r²SCAN predicts that neutral H at an interstitial site (H_i) in tetragonal MgIr3 (I4/mmm, tetragonal) (Ir-rich limit, 32-atom supercell) has a formation energy of 0.4 eV.
GGA-PBEsol gives a (100)-oriented film of BaAu3Ge (ca. 12 Å thick, in the ordered crystal's own setting) a lattice constant a of 4.747 Å, a lattice constant b of 10.07 Å, a mean distance to the nearest neighbour of 2.683 Å and a height between the outermost atoms of 9.764 Å.
HSE gives In substituting for Si (In_Si) (site 1 of 3) in orthorhombic Y2FePt3Si4 (C222, orthorhombic) (1 of 12 replaced) a substitution energy of 1.1 eV.
MACE-MPA-0 (machine-learned potential) gives tetragonal Ta5Mn4Rh (P4/mmm, tetragonal) a lowest optical phonon at the zone centre (negative if imaginary) of 49.95 cm⁻¹.
HSE predicts that a (110)-oriented surface of tetragonal MnCoGa (I4mm, tetragonal) (6.3-Å-thick slab) has a density of states within about 0.2 eV of the Fermi level of 0.188 states/eV per atom, a spin polarisation near the Fermi level of 22.37 % and a largest spin moment on one atom of 3.965 μB.
r2SCAN+D3(BJ)-ATM gives monoclinic Ca2AlF8 (C2/m, monoclinic) a density of states within about 0.4 eV of the Fermi level of 1.042 states/eV per atom.
HSE predicts that a neutral Si vacancy (V_Si) (site 6 of 13) in monoclinic Sn3Si13 (Cm, monoclinic) (calculated in a cell of 48 atoms) has a calculated gap between filled and empty levels of 0.000 eV.
DFT-LDA predicts that fergusonite yttrium niobate (remark: doubtful: it includes the strain energy of another functional's geometry) has a formation energy of -3.6 eV/atom.
r2SCANh predicts that Al substituting for Ga (Al_Ga) in monoclinic In2GaP3 (P21, monoclinic) (1 of 4 replaced) has a calculated widest gap near the Fermi level of 1.863 eV and a calculated gap between filled and empty levels of 1.863 eV.
HSE gives orthorhombic Au3Ag3In2 (Pmmm, orthorhombic) a density of states within about 0.4 eV of the Fermi level of 0.237 states/eV per atom.
r2SCAN+rVV10 predicts that a (100)-oriented surface of monoclinic Sr3Cu2Ga7 (C2/m, monoclinic) (13.7-Å-thick slab) (remark: doubtful) has a density of states within about 0.2 eV of the Fermi level of 0.365 states/eV per atom.
HSE predicts that monoclinic RbSb (P21/c, monoclinic) (remark: doubtful: it includes the strain energy of another functional's geometry) has a formation energy of -0.5 eV/atom. Experimentally, RbSb (P212121) has a formation enthalpy of -100 kJ/mol (298.15 K, National Bureau of Standards selected value).
GGA-PBEsol gives monoclinic Mg2Cd3S2Se3 (Cm, monoclinic) a formation energy of -0.9 eV/atom.
r2SCAN+rVV10 predicts that a (100)-oriented surface of orthorhombic nickel bismuthide (Cmcm, orthorhombic) (3.7-Å-thick slab) has a work function of 4.4 eV.
GGA-PBEsol gives a (001)-oriented surface of monoclinic V8Mo3 (C2/m, monoclinic) (11.3-Å-thick slab) a density of states within about 0.2 eV of the Fermi level of 1.196 states/eV per atom.
HSE predicts that a neutral Ge vacancy (V_Ge) (site 9 of 11) in trigonal Sn4Ge11Si (P3m1, trigonal) (calculated in a cell of 48 atoms) (remark: doubtful: a label or description may not fit the structure that was computed) has a density of states within about 0.4 eV of the Fermi level of 0.132 states/eV per atom.
GGA-PBEsol predicts that NiPdPt6Ge4 (Pm) (remark: doubtful: it relaxed to a cell whose proportions differ from the given one's by over 8%) has a longitudinal speed of sound in a polycrystal of 4.021 km/s, a transverse speed of sound in a polycrystal of 1.632 km/s and an elastic Debye temperature of 223.3 K.
r²SCAN predicts that a (001)-oriented surface of monoclinic TiNbSi4 (C2/m, monoclinic) (21.5-Å-thick slab) has a mean distance to the nearest neighbour of 2.484 Å, a distance between the film's outermost nuclei of 19.99 Å and a shortest distance between two atoms of 2.338 Å.
mBEEF predicts that a neutral Nb vacancy (V_Nb) in tetragonal TaNb4Cu4Si4 (I4/m, tetragonal) (vs. pure elements, 26 atoms/cell) (remark: doubtful: it includes the strain energy of another functional's geometry) has a formation energy of 3.7 eV.
MACE-MPA-0 (machine-learned potential) predicts that tetragonal FePd2Ni5 (I4/mmm, tetragonal) has a shear modulus (Hill average) of 85.66 GPa, a Young's modulus (Hill average) of 224.2 GPa, an elastic constant C11 of 282.1 GPa, an elastic constant C12 of 146.2 GPa, an elastic constant C13 of 164.9 GPa and an elastic constant C33 of 244.2 GPa.
EAM (force field) predicts that monoclinic Co2NiPtCu6 (Pm, monoclinic) has a bulk modulus of 149 GPa.
DFT-LDA gives tetragonal Ti4CoGe3 (I4/mcm, tetragonal) a calculated band gap of 0.0 eV.
r²SCAN gives a neutral S vacancy (next to 1 Hg and 3 Zn) in CdHg2ZnS4 (R3m) (32-atom cell) a mean outward shift of the defect site's first shell of neighbours of -0.124 Å and a largest shift of a host atom of 1.701 Å.
MS2 predicts that Bi2O2S (Pnnm) has a calculated band gap of 0.9 eV.